Computed values

r2SCAN+rVV10 gives K1 Na1 Te1 (Pnma, orthorhombic) a V/N of 33.2 Å³ per atom. In the lab, it shows a volume of 33.78 Å³/atom (diffraction).
r2SCAN+U predicts that F3 Tl1 V1 (Pm-3m, cubic) has a V/N of 14.7 Å³ per atom.
HSE gives Al1 B1 Cu2 S4 (I-4, tetragonal) a V/N of 16.4 Å³ per atom.
r²SCAN predicts that Hf8 Pd11 (P4/mmm, tetragonal) has a V/N of 18.1 Å³ per atom.
r2SCAN+rVV10 predicts that Ag1 B1 K2 Se4 (P-1, triclinic) has a V/N of 25.9 Å³ per atom.
r2SCAN+U predicts that F6 Ni1 Sn1 (R-3, rhombohedral) has a V/N of 12.9 Å³ per atom. In experiments on it, the volume is 13.18 Å³/atom (diffraction).
r²SCAN predicts that GdIrP (I41md) has a V/N of 19.0 Å³ per atom.
r²SCAN gives Co2 Mn2 Pd1 Sb1 (P-3m1, trigonal) a V/N of 14.1 Å³ per atom.